Within r2SCAN+rVV10, Sn$_2$ZnSrO$_6$ [P4$_2$/nmc] is found to have an atomic volume of 12.0 Å^3/atom.
Within r2SCAN+rVV10, Ti$_{24}$CsB$_{24}$O$_8$N$_8$ [P$\bar{6}$m2] is found to have an atomic volume of 10.4 Å^3/atom.
VCoO$_4$ [C2/m] was studied in r2SCAN+U, where its atomic volume equals 10.9 Å^3/atom.
Ga$_4$CaO$_7$ [C2/c] was studied in HSE06, where its atomic volume equals 13.6 Å^3/atom. When Ga4CaO7 (C2/c) is measured, the volume is 13.36 Å³/atom (diffraction).